Simulation summary

According to LDA, beryllium cadmium selenide (BeCd$_{2}$Se$_{3}$) (Cc) has a cell volume per atom of 23 A^3/atom.
According to r2SCAN, Al$_{3}$Se$_{2}$S$_{2}$ (C2/m) has a cell volume per atom of 19 A^3/atom.
At the LDA level, SnFBr (C2/m) (at 6 GPa) shows a cell volume per atom of 18 A^3/atom.
At the PBEsol level, zirconium titanium vanadium silicide (ZrTiVSi$_{6}$) (Cm) shows a cell volume per atom of 14 A^3/atom.
At the r2SCAN level, lead manganese fluoride (PbMnF$_{6}$) (R-3m) shows a cell volume per atom of 13 A^3/atom.
At the HSE06 level, cadmium oxide (CdO) (I4/m) shows a cell volume per atom of 19 A^3/atom. When CdO (Fm-3m) is measured, the volume is 12.94 Å³/atom (diffraction).
At the r²SCAN+rVV10 level, titanium vanadium carbide (TiV$_{3}$C$_{4}$) (Pmm2) shows a cell volume per atom of 12 A^3/atom.
At the LDA level, Cs2Zn2SnTe4 (C2/m) shows a cell volume per atom of 34 A^3/atom.
At the r2SCAN level, Ti$_{6}$Ru$_{2}$Zn$_{3}$Cd intermetallic (I4mm) shows a cell volume per atom of 16 A^3/atom.
At the OFR2 level, palladium boride (Pd$_{3}$B) (P6$_{3}$22) shows a cell volume per atom of 13 A^3/atom. Experiment gives Pd3B (Pnma) a volume of 12.49 Å³/atom (diffraction).
According to MACE-MPA-0 (machine-learned potential), monoclinic BaCO$_{3}$ (at 4 GPa) (remark: doubtful: it relaxed to a cell whose proportions differ from the given one's by over 8%) has a cell volume per atom of 15 A^3/atom. In the lab, BaCO3 (Pnma) at ambient pressure shows a volume of 15.23 Å³/atom (298 K, diffraction).
According to PBEsol, lithium sulfide (LiS) (P-1) has a cell volume per atom of 17 A^3/atom.